First-principles data

- tetragonal PbSiP₂ (space group I-42d), on the lattice of CdSiP2: PET-OMAD-S (machine-learned potential) lowest optical phonon at the zone centre (negative if imaginary) -103.9 cm⁻¹
- trigonal ordered Ga₂.₅Al₀.₅NSb₂ (space group P3m1): GGA-PBEsol (remark: without LO-TO splitting) top optical phonon 600 cm-1
- triclinic NaVOBr₃Cl (space group P1): rVV10 elastic Debye temperature 200.5 K
- tetragonal V₃Mn₂Fe (space group P4/mmm): r²SCAN (remark: doubtful) bulk modulus 102 GPa
- monoclinic ordered MgHf₀.₅Zr₀.₅N₂ (space group P2/m): PET-OMat-S (machine-learned potential) volume 11.5 Å³/atom
- rhombohedral AlB₄P₃As₂ (space group R3m), at 6 GPa: HSE computed smallest direct gap 2.373 eV
- rhombohedral HgHfF₆ (space group R-3): HSE elastic constant C33 28.09 GPa, elastic constant C44 17.78 GPa, Poisson's ratio (Hill average) 0.169, longitudinal speed of sound in a polycrystal 2.307 km/s, transverse speed of sound in a polycrystal 1.456 km/s, elastic Debye temperature 176.2 K
- tetragonal Nb₄N₅ (space group I4/m), +0.8% biaxial strain in the (001) plane: HSE computed band gap 0.00 eV
- tetragonal AgCuMgSnTe₄ (space group I-4), -2% uniaxial strain along [001]: GGA-PBEsol lowest optical phonon at the zone centre (negative if imaginary) 32.43 cm⁻¹
- rhombohedral Cs₄BeSb₂ (space group R-3m): PET-OMat-S (machine-learned potential) elastic constant C44 3.15 GPa, Poisson's ratio (Hill average) 0.309, longitudinal speed of sound in a polycrystal 2.111 km/s, transverse speed of sound in a polycrystal 1.110 km/s, elastic Debye temperature 99.06 K
- monoclinic AgGaSeTe (space group Cc), at 3 GPa: r²SCAN (remark: without LO-TO splitting) top optical phonon 249 cm-1
- CoNiCu2 (space group I-4m2): EAM (force field) volume 11.4 Å³/atom
- alpha-cristobalite SiO₂, +3% uniaxial strain along [001]: r2SCAN-L computed smallest direct gap 5.932 eV; vs experiment: unstrained SiO2 (P42/mnm): optical gap 8.75 eV (single crystal, 290 K, optical absorption threshold)
- tetragonal PdCuIn₄ (space group I422): r²SCAN (remark: doubtful) density of states within about 0.2 eV of the Fermi level 0.371 states/eV per atom
- triclinic Mg₂BeHgZn₂Te₃S₃ (space group P1): r2SCAN+D4 (remark: doubtful: it includes the strain energy of another functional's geometry) energy of mixing from Mg2BeHgZn2Te6 and Mg2BeHgZn2S6 in the C2 structure 39.97 meV/atom
- monoclinic ordered W₀.₇₅Mo₀.₂₅SO (space group Pm), -3% uniaxial strain along [100], other dimensions held: r2SCAN+D3(BJ) energy relative to the unstrained cell 15.96 meV/atom, uniaxial stress, positive in tension -12.00 GPa
- tetragonal Zr₂PdNiCu₂In₂ (space group P-4m2): AM05 energy of formation -0.45 eV/atom
- ZnAu2Al (space group P4/mmm): r²SCAN density of states within about 0.2 eV of the Fermi level 0.226 states/eV per atom, mean Fermi velocity 12.47 10⁵ m/s, Drude plasma energy (mean over directions) 8.226 eV, Drude plasma energy (in the basal plane) 8.389 eV, Drude plasma energy (along c) 7.891 eV, resistivity times mean free path, ρλ (mean over directions) 10.18 10⁻¹⁶ Ω m²
- monoclinic ordered CdI₁.₅Cl₁.₅ (space group C2), +2% biaxial strain in the (001) plane: r²SCAN computed smallest direct gap 2.737 eV
- monoclinic La₃SbBiAs (space group C2/c), at 0.5 GPa: PET-MAD-S 1.6 (machine-learned potential) volume 33.3 Å³/atom
- rhombohedral ordered GaP₀.₂Sb₀.₈ (space group R3m): GGA-PBEsol (remark: metallic, and in good metals electrons carry most of the heat; the lattice part leaves out scattering by electrons, so may be too high) lowest optical phonon at the zone centre (negative if imaginary) 33.84 cm⁻¹, mean lattice thermal conductivity at 300 K 15.10 W/(m K), lattice thermal conductivity across the c axis at 300 K 16.54 W/(m K), lattice thermal conductivity along the c axis at 300 K 12.24 W/(m K), mean lattice thermal conductivity at 300 K with a single isotope of each element 15.38 W/(m K)
- tetragonal Li₂MnSnSe₄ (space group I-4), -3% biaxial strain in the (001) plane: r²SCAN computed band gap 1.72 eV; vs experiment: unstrained Li2MnSnSe4 (orthorhombic): band gap 2.03 eV
- orthorhombic ordered ScHf₀.₅Zr₀.₅Ti₂Sb₂ (space group Amm2): GGA-PBEsol volume 20.0 Å³/atom
- hexagonal Cd₂MnS₃ (space group P6₃mc), +2% biaxial strain in the (11-20) plane: WC (remark: not the ground state) net moment 0.83 μB/atom